{"formula": "Cr2La2CSi2", "sg": "I4/mmm", "case": "under 2 GPa", "xc": "r2SCAN", "cell length a [Å]": 4.000, "length of lattice vector c [Å]": 15.78, "mass density [g/cm^3]": 5.919, "avg. NN distance rNN [Å]": 2.288, "minimum first-shell distance around La [Å]": 2.535, "longest La–neighbour distance in the first coordination sphere [Å]": 2.535}
{"formula": "AlHg2LiSe4", "sg": "I-4", "xc": "HSE12+SOC", "conduction-band effective mass [m_0]": 0.17}
{"formula": "orthorhombic Al6Mn", "xc": "r2SCAN", "mean density of states in a window of roughly ±0.4 eV centred on EF [states/eV per atom]": 0.312}
{"formula": "Al4Ga4P5As3", "sg": "P3m1", "xc": "r2SCAN", "remark": "doubtful", "conduction-band effective mass [m_0]": 0.34}
{"formula": "TaNi6Sb", "sg": "P4/mmm", "xc": "HSE06", "mean density of states in a window of roughly ±0.2 eV centred on EF [states/eV per atom]": 0.527, "elastic stiffness c11 [GPa]": 266.5, "elastic stiffness c12 [GPa]": 191.8, "elastic stiffness c13 [GPa]": 161.9, "elastic stiffness c33 [GPa]": 270.4, "elastic stiffness c44 [GPa]": -2.20}
{"formula": "InAl2PtSr3Sb2", "sg": "Amm2", "xc": "LDA", "remark": "doubtful: it includes the strain energy of another functional's geometry", "formation energy [eV atom⁻¹]": -0.80}
{"formula": "MgAu3", "sg": "I4/mmm", "xc": "BEEF-vdW", "mean atomic volume [Å^3/atom]": 18.4, "observed": "MgAu3 (Cmcm): volume 16.92 Å³/atom (diffraction)"}
{"formula": "Cd2Cr4CAs", "sg": "P-3m1", "xc": "HISS", "remark": "not the ground state; doubtful", "mean atomic volume [Å^3/atom]": 13.3}
{"formula": "CdAg4Sc5", "sg": "P4/mmm", "xc": "PET-OMat-S (machine-learned potential)", "formation energy [eV atom⁻¹]": -0.29}
{"formula": "Pt3Ir", "sg": "P4/nmm", "xc": "PBEsol", "formation energy [eV atom⁻¹]": 0.01}
{"formula": "Hg2Sn4S3Te3", "sg": "Pm", "case": "under 1 GPa", "xc": "r²SCAN+rVV10", "conduction-band effective mass [m_0]": 0.17}
{"formula": "Mo3HfSe2Te6", "sg": "P3m1", "xc": "vdW-DF2", "mean density of states in a window of roughly ±0.4 eV centred on EF [states/eV per atom]": 0.267}
{"formula": "stibnite (Sb2S3)", "xc": "r²SCAN+D3(BJ)", "median energy of optical excitations [eV]": 3.422}
{"formula": "Mo2Zr2C3", "sg": "R-3m", "xc": "r2SCAN", "mean atomic volume [Å^3/atom]": 13.0}
{"formula": "Ti6CuCo5", "sg": "Cmmm", "case": "ε_biax = +1% in the (100) plane", "xc": "PBEsol", "mean atomic volume [Å^3/atom]": 13.0}
{"formula": "Sr2Zn3Ga4Si", "sg": "P-4m2", "case": "+1.6% biaxial strain in the (001) plane", "xc": "PBEsol", "direction-averaged in-plane stress σip (positive for tension) [GPa]": 1.352}
{"formula": "TaPt2Cu", "sg": "P4/mmm", "xc": "mBEEF", "formation energy [eV atom⁻¹]": -0.55}
{"formula": "IrTaGe", "sg": "P-42m", "xc": "PBEsol", "mean density of states in a window of roughly ±0.4 eV centred on EF [states/eV per atom]": 0.252, "arithmetic mean of the Voigt and Reuss shear moduli [GPa]": 72.77, "isotropic Young's modulus in the Voigt–Reuss–Hill (VRH) scheme [GPa]": 194.5, "frequency of the highest optical mode at Γ in the computed cell [cm⁻¹]": 234.8, "relative energy vs. F-43m ordering [meV/atom]": 232.7, "VRH Poisson's ratio": 0.337}
{"formula": "InRu4Lu5", "sg": "P4/mmm", "xc": "r2SCAN", "bulk modulus B [GPa]": 107}
{"formula": "MgHg2S3", "sg": "Cc", "xc": "SevenNet-0 (machine-learned potential)", "bulk modulus B [GPa]": 49}
{"formula": "CoAu2In2", "sg": "P-3m1", "xc": "SCAN+rVV10", "mean density of states in a window of roughly ±0.2 eV centred on EF [states/eV per atom]": 0.496, "spin polarization around the Fermi energy [%]": -57.61, "largest on-site spin moment [μ_B]": 2.119}
{"formula": "In2Ni3PdZr2", "sg": "P-4m2", "xc": "HSE06", "formation energy [eV atom⁻¹]": -0.56}
{"formula": "Ge2BiSc3Te8", "sg": "Pm", "xc": "rev-vdW-DF2", "mean atomic volume [Å^3/atom]": 30.0}
{"formula": "Zr3TiO8", "sg": "Cmmm", "xc": "PBEsol", "Debye characteristic temperature from elastic data [K]": 634.2}
{"formula": "CaSbO3", "sg": "C2/m", "xc": "LDA", "conduction-band effective mass [m_0]": 0.47}
{"formula": "Ti3Pt4Bi4", "sg": "I-42m", "case": "-2% biaxial strain in the (100) plane", "xc": "PBEsol", "energy difference ΔE with respect to the unstrained lattice [meV/atom]": 7.324, "direction-averaged in-plane stress σip (positive for tension) [GPa]": -2.558}
{"formula": "C6H10O6", "sg": "C2", "case": "under 2 GPa", "xc": "ωB97X", "theoretical bandgap [eV]": 11.46}
{"formula": "COSe", "sg": "R3m", "xc": "WC", "remark": "doubtful: it includes the strain energy of another functional's geometry", "formation energy [eV atom⁻¹]": -0.27}
{"formula": "Cr3Si-type PtV3", "case": "ε_biax = +1% in the (001) plane", "xc": "LDA", "mean density of states in a window of roughly ±0.2 eV centred on EF [states/eV per atom]": 1.492}
{"formula": "AuPd4Ba2Sb3", "sg": "P-4m2", "xc": "r²SCAN+SOC", "mean density of states in a window of roughly ±0.2 eV centred on EF [states/eV per atom]": 0.486}
{"formula": "Ni4Pt4Fe", "sg": "I4/mmm", "xc": "PBEsol+DMFT", "largest screened d-shell local moment in the paramagnetic phase [μ_B]": 2.745, "maximum short-time (τ = 0) d-shell moment [μ_B]": 2.928}
{"formula": "Rb2CsYF6", "sg": "Fm-3m", "xc": "LDA", "mean atomic volume [Å^3/atom]": 22.1}